Simulation summary

Compound	Space group	Case	experiment	Functional	Remark	Result
Cd₂Be₂S₃Se	R3m, no. 160	-	-	PBEsol	-	ΔE_f -0.7 eV atom⁻¹
CdNSe₃	R3̄, no. 148	-	-	rVV10	-	C33 41.21 GPa; C44 7.62 GPa; polycrystalline Poisson's ratio ν (Hill average) 0.351
MgV2O6	C2/m	-	highest zone-centre phonon 925 cm⁻¹ (powder, Raman)	r2SCAN	without LO-TO splitting	highest optical phonon frequency at Γ 1025 cm⁻¹
Fr2PIBr4	I4mm	-	-	r2SCAN+D3(BJ)-ATM	-	mean atomic volume 42 Å^3/atom
Ni3In	P63/mmc	-0.8% uniaxial strain along [1-100]	-	PET-OMat-S (machine-learned potential)	-	minimum optical phonon frequency ω_min at the Γ point (imaginary modes negative) 80.34 cm⁻¹
GeTe₃	P4/mmm, no. 123	-	-	SCAN	doubtful	density of states N(E) averaged over approximately E_F ± 0.2 eV 0.389 states/eV per atom; mean Fermi speed 11.18 10⁵ m/s
ScRhNiIn	Imm2	-	-	HSE06	-	computed energy band gap 0.0 eV
BaMgO₂	Cmcm, no. 63	-	-	TASK	-	directionally averaged hole effective mass (harmonic mean) 1.505 m_e
ordered Sn₀.₅Ge₀.₂₅Si₀.₂₅	P3m1, no. 156	-	-	GFN1-xTB (tight binding)	without LO-TO splitting	highest optical phonon frequency at Γ 295 cm⁻¹
Ca4NAsTe	Cmcm	-	-	r2SCAN	-	electron effective mass 0.34 m_e
BaHBrCl	Pm, no. 6	-	-	sX-LDA	-	computed direct band gap 5.742 eV
HfZr2NbN4	I4/mmm	-	-	RPA@r2SCAN	-	ΔE_f -1.6 eV atom⁻¹
RbScO2	I-42d	at 3 GPa	-	HSE06	doubtful: it includes the strain energy of another functional's geometry	H − H(P63/mmc) 71.07 meV/atom
Sn₃PO₄F₃	R3, no. 146	-	-	HSE06	doubtful: it includes the strain energy of another functional's geometry	ΔE_f -2.1 eV atom⁻¹
La₃P₂S	Immm, no. 71	-	-	HSE06	-	density of states N(E) averaged over approximately E_F ± 0.2 eV 0.234 states/eV per atom; Voigt–Reuss–Hill shear modulus 50.00 GPa; polycrystalline Young's modulus (Hill) 124.3 GPa; polycrystalline Poisson's ratio ν (Hill average) 0.243; longitudinal sound speed in the polycrystalline material 5.281 km/s; transverse elastic wave velocity in the polycrystal 3.077 km/s
YSbO₃	R3m, no. 160	keeping the InSbO₃ lattice	-	WC	-	computed direct band gap 3.156 eV